Formula & Symmetry & System & experimental value & Method & Remark & Result \\
\hline
S2TeZn3 & P3m1 & under biaxial strain of +2% in the (0001) plane, other dimensions fixed & - & LDA & - & computed smallest direct gap 0.236 eV \\
Fe2PdPt & I4/mmm & - & - & optB88-vdW & doubtful: it includes the strain energy of another functional's geometry & energy relative to the Pmmm order 0.846 meV/atom \\
Ba2O6SnTi & P4/mmm & under uniaxial strain of +3% in the [001] direction & - & PET-MAD-S 1.6 (machine-learned potential) & - & energy relative to the unstrained cell 8.629 meV/atom; uniaxial stress, positive in tension 6.538 GPa \\
Ag2AuSn & P3m1 & - & - & r2SCAN & - & density 11.25 g/cm³; mean distance to the nearest neighbour 2.889 Å; lattice constant a 3.108 Å; lattice constant c 9.374 Å; mean distance from the Au site to its 12 nearest neighbours 3.017 Å \\
ZrNCl & R-3m & -3% biaxial strain in the (0001) plane & - & LDA & - & hole mass (harmonic mean over directions) 0.739 m_e; energy relative to the unstrained cell 26.27 meV/atom; mean in-plane stress, positive in tension -8.825 GPa \\
AgPt2Zn & P4/mmm & - & - & MACE-MPA-0 (machine-learned potential) & without LO-TO splitting & highest zone-center phonon 177 cm-1 \\
CaAl2HfO6 & R32 & - & - & PBE & - & density 6.036 g/cm³; mean distance to the nearest neighbour 1.953 Å; lattice constant a 5.262 Å; lattice constant c 12.69 Å; mean distance from the Ca site to its 3 nearest neighbours 2.247 Å \\
CuO2Sn & P4/nmm & - & - & rev-vdW-DF2 & - & density of states within about 0.2 eV of the Fermi level 0.376 states/eV per atom \\
HfO6Sn2Ti & Fm-3m & - & - & MACE-MPA-0 (machine-learned potential) & - & volume 13.2 Å³/atom \\
tetragonal BaF4Sn & - & - & - & HSE06 & - & computed band gap 4.56 eV \\
BiSbSe4Sn & - & two-dimensional crystal & - & LDA & - & computed smallest direct gap 0.747 eV \\
AuO8V3 & P2_1/m & - & - & PBE+U & - & volume 13.1 Å³/atom \\
GaIn2N4Sc & Pm & - & - & rSCAN & - & electron effective mass 0.19 m_e \\
O5Ta2 & I4/mmm & under 4 GPa & O5Ta2 (phase not stated) at ambient pressure: band gap 3.9 eV & HSE06@PBE & - & computed band gap 3.54 eV \\
W & Im-3m & - & longitudinal speed of sound 5180 m/s, or 5.18 km/s (298 K, annealed), transverse speed of sound 2887 m/s, or 2.887 km/s (293 K, annealed), Debye temperature 310 K (3-layer polytype, calorimetric, fitted where Cm = half of 3R) & CHGNet 0.3.0 (machine-learned potential) & - & longitudinal speed of sound in a polycrystal 4.214 km/s; transverse speed of sound in a polycrystal 1.684 km/s; elastic Debye temperature 224.6 K \\
MoFe2Al & I4/mmm & - & - & LDA (VWN) & - & magnetic moment 0.00 μB/atom \\
FeTaO4 & P2/c & - & - & r2SCAN & - & magnetic moment 0.83 μB/atom \\
MgMoO6Pb2 & I4/m & - & - & TPSS & - & computed smallest direct gap 2.027 eV \\
In2NSb & Pmn2_1 & - & - & PBE & - & computed band gap 0.00 eV \\
MnP-type PdSi & Pnma & +1.6% biaxial strain in the (010) plane & PdSi (Pnma): a = 5.617, b = 3.391, c = 6.153 Å (diffraction, on the paper's own axes); unstrained PdSi (MnP type, Pnma): density 7.62 g/cm³ (X-ray density) & PBEsol & - & lattice constant a 5.640 Å; lattice constant b 3.367 Å; lattice constant c 6.181 Å; density 7.610 g/cm³; mean distance to the nearest neighbour 2.447 Å; shortest distance from Pd to its first shell of neighbours 2.447 Å \\
AlN6Sc5 & C2/m & -0.8% isotropic strain within the (001) plane & - & PBE & - & energy relative to the unstrained cell 2.037 meV/atom; mean in-plane stress, positive in tension -3.527 GPa \\
C8SiSn7 & P3m1 & - & - & rev-vdW-DF2 & - & volume 16.0 Å³/atom \\
HfSi4Ti3 & Pm & -1% isotropic strain within the (001) plane & - & r2SCAN & - & volume 15.2 Å³/atom \\
IrCo2Ni & P4/mmm & at 4 GPa & - & PBE & doubtful & magnetic moment 0.98 μB/atom \\